Simulation summary

Compound & Space group & System & Method & Remark & Result & measured \\
\hline
Hf$_{5}$VC$_{2}$N$_{4}$ & Cm, No. 8 & - & PBEsol & - & lattice parameter a 10.50 Å; b 3.186 Å; c-axis lattice parameter 8.954 Å & - \\
In$_{3}$NAs$_{2}$ & P3m1, No. 156 & substitutional C impurity at the N site, 1 in 4 & SevenNet-l3i5 (machine-learned potential) & - & substitution energy E$_{sub}$ 1.32 eV & - \\
AlB$_{2}$As$_{2}$P & P3m1, No. 156 & neutral antisite B on the Al sublattice (site 2 of 2), 48-atom cell, from the pure elements & PBE & doubtful: it includes the strain energy of another functional's geometry & energy of formation 0.06 eV & - \\
Na$_{2}$MoO$_{4}$ (disodium molybdate) & I4$_{1}$/amd, No. 141 & substitutional F impurity at the O site, 1 in 16 & PBEsol & - & net μ$_{spin}$ per cell 1 Bohr magnetons; maximum local spin moment 0.658 Bohr magnetons & - \\
(100) Co$_{2}$HfSi$_{2}$ surface & I4/mmm, No. 139 & 3.7 Å film & PET-OMat-S (machine-learned potential) & - & γ$_{surf}$ 2.25 J/m² & - \\
CsCl-type ruthenium monoaluminide & - & - & PET-OMAD-S (machine-learned potential) & - & modulus of rigidity (Hill average) 98.63 GPa; polycrystalline Young's modulus (Hill) 254.9 GPa; single-crystal elastic constant C11 298.8 GPa; single-crystal elastic constant C12 157.4 GPa; single-crystal elastic constant C44 123.3 GPa; Poisson's ratio from the Hill-averaged bulk and shear moduli 0.292 & shear modulus 106 GPa (polycrystal, experimental column of Table 8), Young's modulus 267 GPa, Poisson's ratio 0.28 (polycrystal, experimental column of Table 8) \\
ordered W$_{0.5}$Mo$_{0.5}$Se$_{2}$ & Pmmn, No. 59 & - & PBE+D3(BJ) & - & ΔE$_{f}$ -0.62 eV per atom & - \\
(001) α-cristobalite germanium oxide surface & - & 5.5 Å film & LAK & - & ionisation energy 8.54 eV & - \\